Calculated properties

We ran DFT (PBE) on cubic aluminum in Ia3̄d, No. 230 and found that its ρ is 1.896 g/cc, its mean nearest-neighbour (NN) spacing is 2.557 angstrom, its lattice parameter along the a axis is 7.231 angstrom and its Al-site bond length averaged over the 4 nearest neighbours is 2.700 angstrom. Measurements on Al (Fm-3m) find a density of 2.7 g/cm³ (cast).
We ran DFT (PBE) on CuSnZn2O4 in C2/m (-1.5% biaxial strain in the (001) plane) and found that its lattice parameter along the a axis is 11.57 angstrom, its b-axis length is 3.250 angstrom, its c-axis length is 6.296 angstrom, its ρ is 5.996 g/cc, its mean nearest-neighbour (NN) spacing is 1.956 angstrom and its smallest first-neighbour distance of tin is 2.123 angstrom.
We ran r2SCAN+D3(BJ) on Mo4S4SeTe3 in Pm (+0.5% biaxial strain in the (001) plane) and found that its lattice parameter along the a axis is 5.723 angstrom, its b-axis length is 3.331 angstrom, its c-axis length is 13.61 angstrom, its ρ is 6.233 g/cc, its mean nearest-neighbour (NN) spacing is 2.488 angstrom and its smallest first-neighbour distance of selenium is 2.543 angstrom.
We ran DFT (PBEsol) on AuBiZr2O6 in P4/mmm and found that its ρ is 8.368 g/cc, its mean nearest-neighbour (NN) spacing is 2.198 angstrom, its lattice parameter along the a axis is 4.028 angstrom, its c-axis length is 8.370 angstrom and its Bi-site bond length averaged over the 12 nearest neighbours is 2.723 angstrom.
We ran DFT (PBE) on PtPd2NiGe4 in Pm and found that its heat of formation is -0.4 eV per atom.
We ran DFT (PBE) on trigonal Bi₈Se₃Te in P3m1, No. 156 (remark: doubtful: it includes the strain energy of another functional's geometry) and found that its heat of formation is -0.1 eV per atom.
When CaF2-type nickel disilicide is calculated with DFT-LDA, the minimum optical phonon frequency ω_min at the Γ point (imaginary modes negative) is 319.0 1/cm.
We ran DFT (PBEsol) on cubic Nb₆AlSb in Pm3̄, No. 200 and found that its ρ is 8.381 g/cc, its mean nearest-neighbour (NN) spacing is 2.633 angstrom, its lattice parameter along the a axis is 5.191 angstrom and its Sb-site bond length averaged over the 12 nearest neighbours is 2.914 angstrom.
We ran PET-OMAD-S (machine-learned potential) on orthorhombic MgAg₃ in Cmmm, No. 65 and found that its polycrystalline shear modulus in the Voigt-Reuss-Hill approximation is 22.27 GPa, its E_Hill is 61.67 GPa, its isotropic Poisson ratio (VRH) is 0.385, its polycrystalline P-wave velocity is 3.746 km s⁻¹, its transverse sound velocity vt of the polycrystalline aggregate is 1.623 km s⁻¹ and its Debye characteristic temperature from elastic data is 211.9 K.
We ran PBE+D3(BJ) on rhombohedral PbSnAs₂ in R3m, No. 160 and found that its cell volume per atom is 34 Å³ per atom.
When trigonal Cd₂OS in P3m1, No. 156 (under biaxial strain of +3.6% in the (0001) plane) is calculated with MS2 (remark: doubtful: so small a gap may close between the k-points), the theoretical energy gap is 0.0 eV.
When RuGe in F-43m is calculated with MACE-MPA-0 (machine-learned potential), the relative energy vs. the P213 polymorph is 772.2 meV per atom.
We ran DFT (PBEsol) on D023 hafnium trialuminide in I4/mmm, No. 139 (-2% strain applied along the [001] axis) and found that its lattice parameter along the a axis is 3.984 angstrom, its c-axis length is 16.72 angstrom, its ρ is 6.495 g/cc, its mean nearest-neighbour (NN) spacing is 2.817 angstrom, its smallest first-neighbour distance of hafnium is 2.817 angstrom and its longest Hf bond length in the first coordination shell is 2.958 angstrom. In the lab, unstrained HfAl3 (I4/mmm) shows a = 3.988, c = 17.14 Å (powder X-ray diffraction) and a density of 6.31 g/cm³ (X-ray).
We ran DFT-LDA on LiLaBi2O7 in I-4m2 (+1.8% shear strain between [100] and [001]) (remark: doubtful) and found that its density of electronic states g(E) within roughly 0.4 eV on either side of the Fermi level is 0.115 states/eV per atom.
We ran rev-vdW-DF2 on W4S3Se3Te2 in P3m1 and found that its heat of formation is -0.5 eV per atom.
We ran DFT (PBEsol) on WMoNi2 in Pmm2 and found that its lattice parameter along the a axis is 2.618 angstrom, its b-axis length is 4.244 angstrom, its c-axis length is 4.615 angstrom, its ρ is 12.87 g/cc, its mean nearest-neighbour (NN) spacing is 2.579 angstrom and its smallest first-neighbour distance of tungsten is 2.589 angstrom.
We ran HSE06@PBE on trigonal SrGeMoO₆ in P312, No. 149 and found that its theoretical smallest valence-to-conduction band gap at the same k-point is 3.768 eV.
We ran DFT (PBE) on tetragonal cadmium metatantalate in P4₂/mnm, No. 136 (at the lattice parameters of MgTa₂O₆) and found that its theoretical smallest valence-to-conduction band gap at the same k-point is 3.202 eV.
We ran DFT (PBEsol) on RbN2 in I4/mmm and found that its lattice parameter along the a axis is 4.283 angstrom, its c-axis length is 6.836 angstrom, its ρ is 3.006 g/cc, its mean nearest-neighbour (NN) spacing is 1.726 angstrom, its smallest first-neighbour distance of nitrogen is 1.174 angstrom and its longest N bond length in the first coordination shell is 1.174 angstrom.
We ran AM05 on perovskite-type rubidium niobate in Amm2, No. 38 and found that its theoretical energy gap is 2.4 eV.
We ran PET-OMat-S (machine-learned potential) on trigonal GaAlP₂ in P3m1, No. 156 (P3m1-ordered, unlike-pair fraction 50%) and found that its energy difference ΔE with respect to the P3m1 arrangement having 38% dissimilar-atom pairs is 0.408 meV per atom.
We ran DFT (PBE) on hexagonal Sc₂In in P6₃/mmc, No. 194 and found that its density of electronic states g(E) within roughly 0.2 eV on either side of the Fermi level is 1.355 states/eV per atom.
When trigonal WSiGe in P3₂12, No. 153 (-0.75% strain applied along the [0001] axis) is calculated with MACE-MPA-0 (machine-learned potential), the minimum optical phonon frequency ω_min at the Γ point (imaginary modes negative) is 105.0 1/cm.
We ran DFT (PBEsol) on a two-dimensional crystal of WMoO₆ (remark: doubtful) and found that its work function is 8.7 eV.
When rhombohedral BaCdF₂Cl₂ in R3̄m, No. 166 (at the lattice parameters of BaHgF₂Cl₂) is calculated with HSE06@PBE, the theoretical energy gap is 5.2 eV.
When tetragonal RhIrAl₂ in P4/mmm, No. 123 is calculated with DFT (PBE), the compression modulus is 213 GPa.
When a two-dimensional crystal of InSbSeTe₂ (at the lattice parameters of BiSbSeTe₂) is calculated with WC (remark: doubtful), the ionisation energy is 5.4 eV.
When cubic cadmium fluoride is calculated with PBE+D3, the cell volume per atom is 14 Å³ per atom. Experimentally, it has a volume of 13.03 Å³/atom (diffraction).
When monoclinic BaZnOSe in Pm, No. 6 (under biaxial strain of -3% in the (001) plane) is calculated with DFT (PBE), the cell volume per atom is 22 Å³ per atom.
When Mn2GaAl in Pmmm (spins alternating (010) planes) is calculated with r2SCAN meta-GGA (remark: doubtful: it includes the strain energy of another functional's geometry), the energy referenced to the solution from a ferromagnetic initial guess is -46.42 meV per Mn atom.
When rhombohedral Mn₂Co₄GaGe in R3̄m, No. 166 is calculated with DFT (PBEsol), the density of electronic states g(E) within roughly 0.2 eV on either side of the Fermi level is 0.409 states/eV per atom, the spin polarization P close to the Fermi level is 88.67 % and the largest single-site spin moment (m_max) is 2.723 μ_B.
We ran DFT (PBEsol) on triclinic SnGe₅Si₁₀ in P1, No. 1 and found that its heat of formation is 0.0 eV per atom.